PET-OMAD-S (machine-learned potential) predicts that NiAs-type TiSb (initial space group P63/mmc) has an E_f of -0.51 eV per atom. In the lab, it shows a formation enthalpy of -126.6 kJ/mol (powder, 298 K, high-temperature direct synthesis calorimetry).

DFT-PBEsol predicts that Al1 Ga1 O3 (R3m) ((0001) biaxial strain, ε = +1%) has a calculated Eg (direct) of 2.522 eV. In the lab, Al1 Ga1 O3 (alloy, R-3c) shows a band gap of 6.45 eV (film, XPS energy-loss onset).

DFT-PBE gives Ge1 O8 Si1 Sn2 (Cmm2) ((010) biaxial strain, ε = -2.4%) an effective mass of electrons of 0.25 m_e.

DFT-PBEsol predicts that TiNi austenite has a volume per atom of 13.1 Å^3/atom. Measurements on TiNi (P21/m) find a volume of 13.70 Å³/atom (diffraction).

DFT (LDA) predicts that Hf1 O4 Zr1 (P4̄m2) (ε_biax = +2.4% in the (001) plane, all other strains zero) has a calculated bandgap of 3.79 eV.

DFT (LDA) predicts that Sr2TiNbO6 (P4/mmm) (+3% biaxial strain in the (001) plane, other dimensions held) has a mean density of states in a window of roughly ±0.2 eV centred on EF of 0.230 states/eV per atom.

PET-MAD-S 1.6 (machine-learned potential) predicts that Ba1 Se6 Sn2 Sr1 (Imm2) has a volume per atom of 29.0 Å^3/atom.

DFT-PBEsol predicts that GaAlN2 (P3m1) has a ΔE (vs. Pmn21 phase) of 2.90 meV/atom.

DFT-PBE predicts that SnGeS4 (I-4) (+2.4% uniaxial strain along [100]) has an effective mass of electrons of 0.39 m_e.

revTPSS predicts that TaWO4 (Cmmm) (remark: doubtful: it includes the strain energy of another functional's geometry) has an E_f of -2.11 eV per atom.

DFT-PBEsol predicts that Ca1 F4 Fe1 (I4/mcm) ((001) biaxial strain, ε = -1.2%) has a net magnetic moment μ of 0.67 Bohr magnetons per atom.

MACE-MPA-0 (machine-learned potential) gives Al1 Cu4 Ti3 (Im3̄m) a volume per atom of 14.2 Å^3/atom.

vdW-DF-C09 gives Ir4GeSi3 (R3) an E_f of -0.48 eV per atom.

DFT (r2SCAN) gives Hf1 Si4 Ta2 Zr1 (Pmm2) a mean density of states in a window of roughly ±0.2 eV centred on EF of 0.396 states/eV per atom.

DFT-PBE gives Bi1 Cd1 Cr1 Se6 Sr1 (F4̄3m) a net magnetic moment μ of 0.26 Bohr magnetons per atom.

vdW-DF-C09 gives S1 Se1 Zn2 (Cm) a volume per atom of 21.4 Å^3/atom.